| Crystal | Symmetry | Functional | V/N [A^3/atom] | experiment |
|---|---|---|---|---|
| CsRbGeF₆ | #216 | SevenNet-l3i5 (machine-learned potential) | 20.1 | - |
| Sr2HfGeO6 | Fm-3m | MACE-MPA-0 (machine-learned potential) | 12.6 | - |
| LuTaO4 | P2/c | PET-OMat-S (machine-learned potential) | 12.6 | volume 11.92 Å³/atom (diffraction) |
| monoclinic cobalt monogermanide | - | SevenNet-l3i5 (machine-learned potential) | 13.4 | - |
| scotlandite (lead sulfite) | - | MACE-MPA-0 (machine-learned potential) | 15.8 | volume 14.77 Å³/atom (diffraction) |
| ScYO₃ | #161 | SevenNet-l3i5 (machine-learned potential) | 13.2 | - |
| HfNbCN | R3m | GGA-PBE | 11.6 | - |
| ordered Sb₂Se₂.₅S₀.₅ | #8 | PBEsol+D3 | 25.6 | - |
| zircon-type YAsO4 | I41/amd | MACE-MPA-0+D3(BJ) (machine-learned potential) | 13.5 | volume 12.40 Å³/atom (diffraction) |
| rock-salt NaCl | Fm-3m | GGA-PBEsol | 22.1 | volume 22.43 Å³/atom (diffraction) |
| ordered ThSi₀.₅Ge₀.₅ | #26 | r²SCAN+rVV10 | 24.9 | - |
| ordered Cd₀.₅Hg₀.₅Te | #156 | MACE-MPA-0 (machine-learned potential) | 36.9 | - |